MnLiTl<sub>2</sub>H<sub>6</sub> (space group P-3m1) by LDA → mean atomic volume 11 A^3/atom
ordered PbS<sub>0.75</sub>Te<sub>0.25</sub> (space group C2/m) by PBEsol → mean atomic volume 27 A^3/atom
HgCs (space group Pm-3m) by MACE-MPA-0 (machine-learned potential) → mean atomic volume 51 A^3/atom
AlRuNi2C (space group P4/mmm) by HSE06 → mean atomic volume 11 A^3/atom
Cu<sub>4</sub>CoNb (space group F-43m) by r2SCAN → mean atomic volume 12 A^3/atom
PdCo<sub>2</sub>Si<sub>2</sub> (space group P4/mbm), under biaxial strain of +1.2% in the (100) plane by PBEsol → mean atomic volume 12 A^3/atom
SnCdPb<sub>2</sub>S<sub>4</sub> (space group P4/mmm) by PET-MAD-S 1.6 (machine-learned potential) → mean atomic volume 25 A^3/atom
PbAgSeF (space group P4/nmm), under biaxial strain of -2% in the (001) plane by PBEsol → mean atomic volume 19 A^3/atom
V<sub>2</sub>Ti<sub>2</sub>C<sub>3</sub> (space group C2/m), under biaxial strain of -2.25% in the (001) plane by r2SCAN → mean atomic volume 10 A^3/atom
SbS (space group P-3m1) by LDA → mean atomic volume 24 A^3/atom
C<sub>2</sub>Si<sub>3</sub> (space group Imma), pressurized to 1.5 GPa by MEAM (force field) (remark: doubtful: it relaxed to a cell whose proportions differ from the given one's by over 8%) → mean atomic volume 13 A^3/atom
TeO<sub>2</sub> (space group P-42<sub>1</sub>m) by SevenNet-l3i5+D3(BJ) (machine-learned potential) (remark: doubtful: it relaxed to a cell whose proportions differ from the given one's by over 8%) → mean atomic volume 16 A^3/atom [observed: TeO2 (P41212): volume = 14.66 Å³/atom (diffraction)]